Calculations on a (100)-oriented surface of BaCaSi (barium calcium silicide) in Pnma, orthorhombic (film thickness 4.2 Å) with DFT-HSE06 yield a VBM depth below vacuum of 2.42 eV.

With optPBE-vdW, we obtain for a neutral native Cu interstitial in CuInTe2 (copper indium telluride) in Pmn21, orthorhombic (relative to the pure elements, supercell of 32 atoms) (remark: doubtful: it includes the strain energy of another functional's geometry) a ΔEf of 1.10 eV.

With DFT-HSE06, we obtain for a (100)-oriented Cd5Se3Te2 surface in I-4m2, tetragonal (film thickness 4.4 Å) a computed energy band gap of 2.52 eV. When CdSe0.6Te0.4 (hexagonal, P63mc) is measured, the band gap is 1.55 eV (film, optical absorption).

With DFT-PBEsol, we obtain for a (11-20)-oriented surface of Ba-Ir compound BaIr in P63/mmc, hexagonal (film thickness 7.9 Å) (remark: doubtful) a DOS within ~0.2 eV of EF of 0.602 states/eV per atom.

With r2SCAN+SOC, we obtain for Se substituting for Br (site 1 of 2) in Sc4BBr3Cl2 in P-1 (1 in 9) (remark: doubtful: it includes the strain energy of another functional's geometry) a substitution energy E_sub of 0.13 eV.

With DFT-r2SCAN, we obtain for a (010)-oriented surface of Ca-Sc-Ni-Al compound CaScNi2Al4 in Amm2, orthorhombic (film thickness 4.0 Å) a work function of 3.46 eV.

With DFT-PBEsol, we obtain for GaAl2BN4 in I-4, tetragonal an average volume per atom of 9.4 Å3/atom.

Calculations on Bi at the Hf position in CsRbAg2HfSe4 in P2, monoclinic (1/4 substitution) with r2SCAN+D3(BJ)-ATM yield a total magnetization of the cell of 1 μB and a highest spin magnetic moment among all atomic sites of 0.171 μB.

With DFT-PBEsol, we obtain for a (110)-oriented Ag4TeSe5 surface in I4/m, tetragonal (film thickness 12.3 Å) a DOS within ~0.2 eV of EF of 0.479 states/eV per atom.

Calculations on Zn at the Si position in YCuSi (yttrium copper silicide) in P63/mmc, hexagonal (1/8 substitution) with DFT-HSE06 yield a substitution energy E_sub of 1.56 eV.

Calculations on TaNi2Au in Fmmm with EAM (force field) yield a B0 of 157 GPa.

With MACE-MPA-0 (machine-learned potential), we obtain for the (010) surface of Ag2SbTe2Se in Cmc21 (10.8 Å film) a specific surface energy of 0.11 J m-2.

Calculations on a (110)-oriented L21 HfNi2Al surface (film thickness 10.6 Å) with DFT-HSE06 yield a DOS within ~0.2 eV of EF of 0.418 states/eV per atom.

Calculations on Cs2Tl3I5 (cesium thallium iodide) in C2/m, monoclinic with DFT-HSE06 yield an a of 18.62 angstrom, a length of lattice vector b of 5.150 angstrom, a lattice constant c of 13.30 angstrom, a mass per unit volume of 4.875 g/cm^3, a nearest-neighbor distance averaged over all atoms of 3.561 angstrom and a conventional unit cell angle β of 126.0 °.

Calculations on a neutral Al vacancy in La3CoAl3Sn2 in P31m (27-atom cell, from the pure elements) with mBEEF (remark: doubtful: it includes the strain energy of another functional's geometry) yield a ΔEf of 1.32 eV.

Calculations on a neutral Co vacancy (site 2 of 2) in Co-Pt compound Co2Pt in Pnma, orthorhombic (24-atom supercell, Co-rich conditions) with MACE-MPA-0 (machine-learned potential) yield a ΔEf of 1.44 eV.

With HSE12, we obtain for the (001) surface of Rh2Pt in I4/mmm (11.5 Å film) a computed energy band gap of 0.00 eV.

With vdW-DF-cx, we obtain for LaSc2AlO6 in R3 a computed energy band gap of 4.34 eV.

Calculations on Sc5CN4 in I4/m, tetragonal with MACE-MPA-0 (machine-learned potential) yield a heat of formation of -1.60 eV per atom.

Calculations on a (100)-oriented surface of LaNiAs2 (lanthanum nickel arsenide) in P4/nmm, tetragonal (film thickness 7.9 Å) with PBEsol+DMFT yield a largest screened d-shell local moment in the paramagnetic phase of 0.144 μB, a maximum instantaneous local moment of a d shell of 1.016 μB and a quasiparticle mass enhancement of 1.281.

With DFT-HSE06, we obtain for Mn2Ti3O8 in C2/m (remark: not the ground state) a magnetization M of 0.77 Bohr magnetons per atom.

Calculations on a neutral Sr vacancy in SrSnS2F in P4/nmm, tetragonal (40-site supercell) with DFT-PBEsol (remark: doubtful) yield a DOS within ~0.4 eV of EF of 0.311 states/eV per atom.

With LAK, we obtain for Zn at the Pt position in fluorite-type PtAl2 (doped with 25% zinc) a DOS within ~0.4 eV of EF of 0.339 states/eV per atom.

Calculations on a sheet of TaSnSe4 in C2/m (2 layers) with vdW-DF-C09 yield a DOS within ~0.2 eV of EF of 0.423 states/eV per atom.

Calculations on SnTaNbO6 in Cm with MACE-MPA-0 (machine-learned potential) yield a heat of formation of -2.55 eV per atom.

Calculations on the Ag-Au-Sn compound Ag3Au5Sn8 in C2/m, monoclinic with SevenNet-l3i5 (machine-learned potential) yield an average volume per atom of 23.8 Å3/atom.

With DFT-r2SCAN, we obtain for Al at the Pb position (8-fold site) in Cs-Rb-Cd-Pb compound Cs3RbCd2Pb2 in Pm, monoclinic (1/8 substitution) an a of 7.264 angstrom, a length of lattice vector b of 7.026 angstrom, a lattice constant c of 7.622 angstrom, a mean distance between the dopant and its 2 nearest neighbours of 2.679 angstrom and a ΔV_atom/V_atom of -0.489 %.

Calculations on YCu6Ge2 (yttrium copper germanide) in P4/mmm, tetragonal with DFT-HSE06 yield a DOS within ~0.4 eV of EF of 0.263 states/eV per atom.

With PBEsol+DMFT, we obtain for a (100)-oriented surface of SrPdNiSb2 (strontium palladium nickel antimonide) in P4/nmm, tetragonal (film thickness 6.8 Å) a largest screened d-shell local moment in the paramagnetic phase of 0.144 μB, a maximum instantaneous local moment of a d shell of 0.990 μB and a quasiparticle mass enhancement of 1.213.

With DFT-PBEsol, we obtain for neutral Ag on the As site in Ag2ZnAsS4 in I-4, tetragonal (relative to the pure elements, supercell of 32 atoms) a ΔEf of 0.36 eV.

Calculations on a (100)-oriented surface of Sc-Hf-Sn compound ScHfSn in P4/nmm, tetragonal (film thickness 6.3 Å) with DFT-HSE06 yield a DOS within ~0.2 eV of EF of 0.744 states/eV per atom.

Calculations on Si at the As position (8-fold site) in La2Ir4InAs3 (lanthanum iridium indium arsenide) in P-4m2, tetragonal (1/12 substitution) with DFT-PBEsol yield a substitution energy E_sub of -0.27 eV.